First-principles data

monoclinic Y4GeBiSe2 (P2/m, No. 10), Pb_Bi, on 1 of 4 sublattice sites
functional: GGA-PBEsol
density of states within about 0.4 eV of the Fermi energy: 0.275 states/eV per atom

rhombohedral FeTlO3 (R-3, No. 148)
functional: HSE12
remark: not the ground state
highest spin moment of any atom: 3.173 μ_B

monoclinic Li2GeZrSe4 (P2/m, No. 10), Cl_Se (next to 1 Ge, 3 Li and 2 Zr), on 1 of 16 sublattice sites
functional: BLYP
remark: doubtful: it includes the strain energy of another functional's geometry
ΔE_sub: -0.58 eV

orthorhombic Si2GeO6 (C222, No. 21)
functional: r²SCAN
calculated density: 2.856 g/cm3
mean nearest-neighbour (NN) spacing: 1.623 Å
cell length a: 5.119 Å
lattice parameter b: 9.025 Å
cell length c: 5.658 Å
mean bond length at the Si site for 4-fold coordination: 1.610 Å

rhombohedral BaFe2P2O8 (R-3, No. 148)
functional: MS-B86bl
remark: doubtful
calculated largest eigenvalue gap in the neighborhood of the Fermi level: 0.571 eV
experiment: optical gap = 1.5 eV (optical spectroscopy)

CaMg3 (P63/mmc), (10-11) surface, 11.8 Å film
functional: r2SCAN+D4
workfunction: 3.53 eV

trigonal Ni3Au2CuSn6 (10-10) surface (P-3m1, No. 164), t_film = 3.5 Å
functional: HSE
density of states within about 0.2 eV of the Fermi energy: 0.464 states/eV per atom

La3Cu2Zn (P4/mmm), (110) surface, 5.1 Å film
functional: r²SCAN
γ_surf: 0.84 J m⁻²